Computed values

compound  space group  system  measured  theory  calculated bandgap [eV]
LiNaNbO6Ta  R3  -  -  HSE06@PBE  5.05
Al2TaNbO8  Cm  +2.4% biaxial strain in the (010) plane, other dimensions held  -  HSE06@PBE  5.68
corundum O3V2  R-3c  [11-20]–[1-100] shear strain: +4.5%  unstrained O3V2 (C2/c): band gap 0.6 eV (at an unstated temperature)  PBEsol  0.00
Sc2O3  C2/m  -3.6% uniaxial strain along [001]  unstrained Sc2O3 (cubic, Ia-3): band gap 6.0 eV  PBEsol  3.74